When TaSbO5 (space group #107) (P = 20 GPa) is calculated with PBE (remark: doubtful), the theoretical lowest direct bandgap is 1.461 eV.
When LuTlPI (space group #160) is calculated with HSE06@PBE, the theoretical lowest direct bandgap is 3.028 eV.
When BaPbZr2O6 (space group Amm2) is calculated with HSE06@PBE, the theoretical lowest direct bandgap is 5.117 eV.
When Al4SbP3 (space group P-43m) is calculated with HSE06@PBE, the theoretical lowest direct bandgap is 1.221 eV.
When PbGe3Se4 (space group #8) (biaxially strained by +2% in the (010) plane) is calculated with HSE06, the theoretical lowest direct bandgap is 0.616 eV.
We ran GW (G0W0 from LDA) on 2H-SiC (space group #186) (ε_[1-100] = -1%, uniaxial) and found that its theoretical lowest direct bandgap is 4.975 eV. Experimentally, unstrained SiC (3C, F-43m) has a smallest direct gap of 5.8 eV (X5v-X1c critical point transition, assigned with band calculation, reflectivity).
When Mg2Cd2ZnHgTe6 (space group #5) (biaxially strained by -0.5% in the (100) plane) is calculated with LAK, the theoretical lowest direct bandgap is 1.505 eV.
We ran PBEsol on Cs6OCl4 (space group #167) and found that its theoretical lowest direct bandgap is 1.975 eV.
When chalcopyrite MgSiP2 (space group #122) is calculated with PBE0@PBE, the theoretical lowest direct bandgap is 2.551 eV. Experiment gives it a band gap of 2.34 eV (chalcopyrite, UV-vis-NIR transmittance).
We ran HSE06@PBE on Na2Zn2CSe (space group #99) and found that its theoretical lowest direct bandgap is 1.329 eV.
When rubidium potassium titanium chloride (RbKTiCl6) (space group #216) (ε_[001] = -0.5%, uniaxial) is calculated with GW (G0W0 from PBEsol), the theoretical lowest direct bandgap is 4.702 eV.
We ran HSE06@PBE on GaB3N3As (space group #8) (P = 3 GPa) and found that its theoretical lowest direct bandgap is 1.227 eV.